First-principles data

[MACE-MPA-0+D3(BJ) (machine-learned potential)] Cd8 S1 Se1 Te6 (Pmm2, no. 25): formation energy from the elements = -0.4 eV atom⁻¹
[DFT (LDA)] S3 Se5 V2 Zr2, freestanding sheet: electronic DOS in a window of about ±0.4 eV centered on the Fermi energy = 0.520 states/eV per atom, spin polarization near the Fermi level = 12.62 %, max. atomic spin moment ms = 0.460 μ_B
[MACE-MPA-0+D3(BJ) (machine-learned potential)] Ba1 Hf2 O6 Sn1 (Pmm2, no. 25): V/N = 15 Å3/atom
[rVV10] Ag1 B1 P2 S6 (C2, no. 5), freestanding sheet, 2-layer stack: CBM depth below vacuum = 4.7 eV
[WC] MoSeS, sheet (remark: doubtful): ionization potential (IP) = 5.8 eV
[DFT-PBEsol] Ni1 O2, neutral O monovacancy in a sheet, -1.5% in-plane biaxial strain, 36-atom supercell (remark: doubtful): ionization potential (IP) = 7.8 eV
[DFT-PBEsol] Ga3 In2 P5 (R3m, no. 160): effective mass of electrons = 0.11 m₀
[SevenNet-l3i5 (machine-learned potential)] pyrite-type CdSe2, neutral O interstitial defect, selenium-rich, 24 atoms/cell: E_f = -0.4 eV
[HSEsol] Si-I, (111) slab, H-terminated 9.5 Å slab: CBM depth below vacuum = 3.5 eV
[DFT-PBEsol] Al1 Ga1 In2 O6 (Pm, no. 6): average distance from Al to its 5 nearest neighbors = 2.000 angstrom, average distance from In to its 5 nearest neighbors = 2.152 angstrom
[HSE06@PBE] P2 Pd1 (C2/c, no. 15): computed direct gap Eg,dir = 1.545 eV
[DFT-r2SCAN] double perovskite Ba2ScNbO6, Hf at the Nb position, site fraction 1/4 (remark: doubtful): total spin moment per cell = 0.332 μ_B, max. atomic spin moment ms = 0.028 μ_B
[DFT-PBE] IrNiSi2 (Pmc21): θD from the mean sound velocity = 402.2 K
[GFN1-xTB (tight binding)] Ge3 Si5 (R3m, no. 160): computed largest Eg near the Fermi energy = 0.337 eV, computed gap between the highest occupied and lowest unoccupied levels = 0.337 eV
[DFT-PBEsol] Co1 Fe3 Ni2 (C2/m, no. 12), (010) slab, 5.4 Å thick (remark: doubtful: it includes the strain energy of another functional's geometry): specific surface energy = 3.0 J m-2
[PET-OMAD-S+D3(BJ) (machine-learned potential)] Hf2 S5 Se3 Zr2 (Cm, no. 8): GH = 32.47 GPa, isotropic Young's modulus in the Voigt–Reuss–Hill (VRH) scheme = 78.80 GPa, ν (Hill average) = 0.213
[DFT-PBE] Ag1 Ga1 Mn1 Ni1 (P4mm, no. 99), (110) slab, 6.1 Å thick: mean nearest-neighbour distance = 2.527 angstrom, slab thickness d between the centres of the outermost atoms = 4.401 angstrom, shortest interatomic distance d_min = 2.347 angstrom
[DFT-PBE] Cs1 F2 H1 (I4/mcm, no. 140) (remark: doubtful: it includes the strain energy of another functional's geometry): formation energy from the elements = -2.2 eV atom⁻¹; vs lab value: formation enthalpy = -923.8 kJ/mol (single crystal, 298 K)
[DFT (LDA)] Cu3 Ir1 Pt2 (P3m1, no. 156), Ga at the Pt position (next to 6 Cu and 6 Pt), 25% Ga-doped (remark: doubtful): total spin moment per cell = 0.000 μ_B
[DFT-PBE] Ca2 Ge1 Pd3 (R-3m, no. 166): electronic DOS in a window of about ±0.4 eV centered on the Fermi energy = 0.361 states/eV per atom
[DFT-PBEsol] Hf1 S3 Se1 Sn1, freestanding sheet (remark: doubtful: it includes the strain energy of another functional's geometry): mixing enthalpy ΔH_mix with respect to HfSnS4 and HfSnSe4 in the same 2D structure = -5.815 meV per atom
[HSEsol] Ga1 In3 S1 Se3 (P3m1, no. 156), Sb at the Se position (site 2 of 3), 16.7% Sb-doped, at a (0001) biaxial strain of -1.5% (ordered structure's axes) (remark: doubtful): total spin moment per cell = 0.000 μ_B, max. atomic spin moment ms = 0.000 μ_B
[DFT-HSE06] Al7 In1 N8 (P3m1, no. 156): computed band-gap energy = 4.5 eV
[PET-OMat-S (machine-learned potential)] Co1 Mo1 Ta2 (Fm-3m, no. 225): formation energy from the elements = -0.1 eV atom⁻¹
[PBE0] Ga1 In1 N2 (P-4m2, no. 115): computed band-gap energy = 1.8 eV; vs lab value: In0.5Ga0.5N (alloy, wurtzite, P63mc): band gap = 1.75 eV (film, 295 K, optical absorption)
[RPBE] Br2 Cl1 Tl3 (P-6m2, no. 187), Se at the Br position, site fraction 1/8 (remark: doubtful: the moment doesn't fit the electron count, so bands are partly filled on this k-mesh): total spin moment per cell = 0.665 μ_B, max. atomic spin moment ms = 0.270 μ_B
[DFT-r2SCAN] Al6 In1 O12 Y1 (P1, no. 1) (remark: doubtful): harmonic mean of the directional hole effective masses = 3.361 m₀
[DFT (LDA)] Ga1 In1 Se2 (R3m, no. 160), freestanding sheet, 1 ML (remark: doubtful): CBM depth below vacuum = 4.6 eV
[DFT (LDA)] Al1 O3 Y1 (Pnma, no. 62) (remark: doubtful: it includes the strain energy of another functional's geometry): formation energy from the elements = -3.8 eV atom⁻¹; vs lab value: formation enthalpy = -3.7589 eV/atom (perovskite, 298 K)
[revPBE] Ir1 S1 Sb1 (Pmn21, no. 31), (100) slab, 7.7 Å thick: specific surface energy = 1.3 J m-2
[DFT-PBE] Ba2 Ca1 O6 Os1 (Fm-3m, no. 225), (110) slab, 11.9 Å thick: computed band-gap energy = 0.0 eV
[DFT-PBEsol] cubic CdF2, (111) slab, 9.5 Å thick: CBM depth below vacuum = 5.3 eV; vs lab value: CdF2 (fluorite, Fm-3m): electron affinity = 4 eV (single crystal, photoemission yield)